Computed values

compound & symmetry & case & theory & remark & ω$_{max}$(Γ) [cm-1] & observed \\
\hline
L12 scandium trialuminide & - & - & PET-OMat-S (machine-learned potential) & without LO-TO splitting & 329 & - \\
cuprite-type argentous oxide & - & external pressure of 2 GPa & LDA & without LO-TO splitting & 623 & Ag2O (Pn-3m) at ambient pressure: highest zone-centre phonon = 540 cm⁻¹ (powder, 300 K, far-infrared absorption) \\
cubic perovskite rubidium lead tribromide & - & - & LDA & without LO-TO splitting & 115 & - \\
Au$_{2}$Cu$_{2}$In$_{3}$Sn & Pmm2, #25 & - & PBE & without LO-TO splitting & 169 & - \\
TaW$_{2}$ & Fmmm, #69 & +2.4% (001) biaxial strain, out-of-plane dimension fixed & MACE-MPA-0 (machine-learned potential) & without LO-TO splitting & 164 & - \\
B$_{4}$NP$_{3}$ & R3m, #160 & - & PBE & without LO-TO splitting & 959 & - \\
Mn$_{6}$Ni$_{2}$CN & P4/mmm, #123 & - & PET-OMat-S (machine-learned potential) & without LO-TO splitting & 692 & - \\
PbCd2Te3 & P3m1 & - & PET-OMat-S (machine-learned potential) & without LO-TO splitting & 135 & - \\
WZ indium(III) arsenide & - & - & r2SCAN+D4 & without LO-TO splitting & 215 & InAs (P63mc): highest zone-centre phonon = 217.2 cm⁻¹ (nanostructure, 78 K, Raman scattering) \\
CdHgS2 & P3m1 & - & PBE & without LO-TO splitting & 275 & - \\
BiSbSeTe$_{2}$ & Cm, #8 & - & PET-MAD-S 1.6+D3(BJ) (machine-learned potential) & without LO-TO splitting & 191 & - \\
LiBrF$_{6}$ & R-3, #148 & - & vdW-DF-C09 & doubtful: it relaxed to a cell whose proportions differ from the given one's by over 8%; without LO-TO splitting & 557 & - \\
Li2PdCd & Fm-3m & - & PET-MAD-S 1.6 (machine-learned potential) & without LO-TO splitting & 409 & - \\
cubic perovskite PbMoO$_{3}$ & - & external pressure of 6 GPa & PET-OMAD-S (machine-learned potential) & without LO-TO splitting & 609 & - \\
lutetium tantalate & P-4m2, #115 & - & MACE-MPA-0+D3(BJ) (machine-learned potential) & without LO-TO splitting & 676 & - \\
Hf3Cr2Al3 & P63/mcm & - & MACE-MPA-0 (machine-learned potential) & without LO-TO splitting & 284 & - \\